Task: estimate the r2SCAN result for hexagonal Y2CS (P6_3/mmc, #194).
Answer: computed largest energy gap near the Fermi level 0.328 eV and computed HOMO-LUMO energy gap ΔEHL 0.328 eV

Task: estimate the PBEsol result for a neutral vacant In site (6-fold site) in monoclinic CdInGaO4 (Cm, #8) (supercell of 28 atoms).
Answer: computed largest energy gap near the Fermi level 0.455 eV and computed HOMO-LUMO energy gap ΔEHL 0.000 eV

Task: estimate the HSE06 result for a Cl atom occupying a F lattice site in rhombohedral FrRhF6 (R-3, #148) (sublattice concentration 1/18) (remark: doubtful: the cells may differ in a second way, such as a distortion that only some of them made, so their differences needn't come from the stated change).
Answer: computed largest energy gap near the Fermi level 2.134 eV and computed HOMO-LUMO energy gap ΔEHL 1.677 eV

In the lab, undoped Cu2ZnGeS4 (orthorhombic, Pmn21) shows a band gap of 2.0 eV.
Task: estimate the HSE06 result for a Cl atom occupying a S lattice site (site 1 of 3) in wurtzite-stannite copper zinc germanium sulfide (sublattice concentration 1/16) (remark: doubtful).
Answer: computed largest energy gap near the Fermi level 0.936 eV

Q: What does PBEsol give for a Be atom occupying a Cu lattice site in 3R-LaCuO2 (with 12.5% beryllium) (remark: doubtful: the cell isn't fully relaxed)?
A: The computed largest energy gap near the Fermi level is 2.152 eV and the computed HOMO-LUMO energy gap ΔEHL is 0.000 eV.

Task: estimate the HSE06 result for a neutral vacant Zn site (site 1 of 2) in tetragonal ordered Hg0.2Zn0.8Te (I-4m2, #119) (supercell of 30 atoms).
Answer: computed largest energy gap near the Fermi level 1.445 eV and computed HOMO-LUMO energy gap ΔEHL 0.000 eV

In experiments on Ga2AlN3 (alloy, P63mc), the band gap is 4.09 eV (film, photoluminescence peak).
Q: What does r²SCAN+D3(BJ)-ATM give for a neutral Al interstitial in Ga2AlN3 (P31m) (36-atom cell)?
A: The computed largest energy gap near the Fermi level is 1.753 eV and the computed HOMO-LUMO energy gap ΔEHL is 0.000 eV.

Experiment gives MgZn2O3 (alloy, P63mc) a band gap of 3.99 eV (film, optical transmission).
Task: estimate the HSE06 result for a neutral Mg antisite on the Zn site (site 2 of 2) in orthorhombic MgZn2O3 (Pmn2_1, #31) (supercell of 48 atoms).
Answer: computed largest energy gap near the Fermi level 3.062 eV and computed HOMO-LUMO energy gap ΔEHL 3.062 eV